- Cd$_{3}$Sc, slab cut parallel to the (0001) plane, ~10 Å thick, outermost Cd replaced by Ag: PBEsol average nearest-neighbor distance 2.863 angstrom, thickness between the outermost atoms 7.033 angstrom, separation between a replacement atom and the closest atom in the rest of the thin film 2.809 angstrom
- ordered Cs$_{0.5}$Rb$_{0.5}$H (#123): r2SCAN mixing energy relative to RbH and CsH in the Fm$\bar{3}$m structure 13.03 meV per atom
- NbSSe (R3m), sheet, 2 layers: PBE (remark: doubtful) E$_{vac}$ − E$_{F}$ 5.87 eV
- VHfH$_{4}$ (#166), Hf$_{V}^{0}$, 24 atoms per supercell: PBE mean outward relaxation of the nearest neighbours around the defect 0.111 angstrom, maximum host-atom displacement 0.128 angstrom
- InN, (11$\bar{2}$0) facet, 9.0 Å thin film: PBEsol electron affinity (EA) 5.04 eV; vs experimental value: InN (P63mc): electron affinity = 5.8 eV (approximate)
- CsCl-type AgF: PBEsol (remark: doubtful) average DOS within approximately ±0.4 eV of the Fermi level 0.142 states/eV per atom
- BaZrO3 (Cmmm), neutral O vacancy (site 2 of 2), under +1.2% of biaxial strain in the (110) plane, 30-atom cell: PBE mean outward relaxation of the nearest neighbours around the defect 0.033 angstrom, maximum host-atom displacement 0.056 angstrom
- AlInNSb (#156), V$_{In}^{0}$, 36 atoms per supercell: PBEsol mean outward relaxation of the nearest neighbours around the defect 0.527 angstrom, maximum host-atom displacement 0.528 angstrom
- BiAuTe$_{4}$ (#10), (100) facet, 5.9 Å thin film: PBEsol specific surface energy 0.36 J m⁻²
- ZrN (P63/mmc), under +0.8% of biaxial strain in the (0001) plane: LAK average DOS within approximately ±0.4 eV of the Fermi level 0.242 states/eV per atom
- SrPd5 (P6/mmm), La substituting for Sr, 16.7% La: r2SCAN a-axis lattice constant 5.407 angstrom, lattice parameter c 4.411 angstrom, avg. dopant–NN distance (18 neighbors) 3.340 angstrom, relative change in volume per atom -0.100 %
- monoclinic Sc$_{2}$O$_{3}$, (100) facet, 17.2 Å thin film: rigid-ion Morse (force field) specific surface energy 1.47 J m⁻²
- GeSi7 (P-43m), neutral Ge interstitial, 32-atom cell: PBEsol computed widest band gap in the vicinity of the Fermi level 0.317 eV, computed HOMO-LUMO gap 0.000 eV
- ZrLi$_{2}$TeO$_{6}$ (#146), V$_{Li}^{0}$ (site 1 of 2), 40 atoms per supercell, pure elements as reference: SCAN (remark: doubtful: it includes the strain energy of another functional's geometry) defect formation enthalpy ΔH$_{f}$ 5.51 eV
- TiNbCo4 (F-43m), Sn substituting for Nb, 1 in 4: SevenNet-l3i5 (machine-learned potential) substitution energy 0.25 eV
- Al$_{3}$GaSc$_{2}$N$_{6}$ (#8): PBEsol density ρ 3.793 g/cm³, average nearest-neighbor distance 1.931 angstrom, a-axis lattice constant 5.556 angstrom, b-axis lattice constant 9.627 angstrom, lattice parameter c 5.631 angstrom, β (conventional cell) 109.3 degrees
- KNO$_{3}$-III, (11$\bar{2}$0) facet, 11.0 Å thin film: revTPSS (remark: doubtful: it includes the strain energy of another functional's geometry) specific surface energy 0.15 J m⁻²
- Sb$_{2}$Te$_{3}$ (#166), freestanding sheet, 2L: LDA cleavage energy E$_{cl}$ 0.31 J m⁻²
- Ir, (110) facet, 8.2 Å thin film: PBE specific surface energy 2.91 J m⁻²
- PdSe (#194), (11$\bar{2}$0) facet, 3.8 Å thin film: BLYP average DOS within approximately ±0.4 eV of the Fermi level 0.970 states/eV per atom
- wurtzite AlP (#186), (10$\bar{1}$0) facet, 10.0 Å thin film: AM05 specific surface energy 0.83 J m⁻²
- ordered Ba$_{0.5}$Sr$_{0.5}$Zr$_{0.5}$Ti$_{0.5}$O$_{3}$ (#47): PBE+rVV10L (remark: doubtful: it includes the strain energy of another functional's geometry) mixing energy relative to Ba$_{2}$ZrTiO$_{6}$ and Sr$_{2}$ZrTiO$_{6}$ in the P4/mmm structure 2.754 meV per atom
- Fe, slab cut parallel to the (001) plane, ~9 Å thick, outermost Fe replaced by Cu: PBE magnetic moment per atom 1.53 μB/atom
- Ge2SiN4 (Cc), neutral Ge vacancy (site 2 of 2), 28-atom cell, from the pure elements: PET-OMat-S (machine-learned potential) defect formation enthalpy ΔH$_{f}$ 7.66 eV
- TaN (#194), (10$\bar{1}$0) facet, 7.7 Å thin film: PBEsol E$_{vac}$ − E$_{F}$ 4.00 eV; vs experimental value: TaN (phase not stated): work function = 4.3 eV (film, approximate, gate metal)
- ordered Hf$_{1.5}$Zr$_{0.5}$CN (#25): r2SCAN a-axis lattice constant 3.250 angstrom, b-axis lattice constant 4.580 angstrom, lattice parameter c 6.522 angstrom
- CrTiH (#38), (110) facet, 6.2 Å thin film: PBEsol (remark: doubtful) average DOS within approximately ±0.2 eV of the Fermi level 0.910 states/eV per atom
- Pt (Fm-3m): revPBE (remark: doubtful) average DOS within approximately ±0.4 eV of the Fermi level 1.546 states/eV per atom
- Ge$_{2}$CO$_{2}$ (#119), freestanding sheet, 4L: LDA electron affinity (EA) 6.53 eV
- MgCd2ZnSe4 (I-4): r2SCAN computed widest band gap in the vicinity of the Fermi level 1.629 eV, computed HOMO-LUMO gap 1.629 eV
- MgSiN$_{2}$ (#156): HSE06@PBE computed direct gap E$_{g}$,dir 2.864 eV; vs experimental value: MgSiN2 (Pna21): smallest direct gap = 6.35 eV (film, optical transmittance)
- Y2AuCuSb4 (P-4m2), neutral Cu-on-Y antisite, 32-atom cell, from the pure elements: PET-OMat-S (machine-learned potential) defect formation enthalpy ΔH$_{f}$ 3.57 eV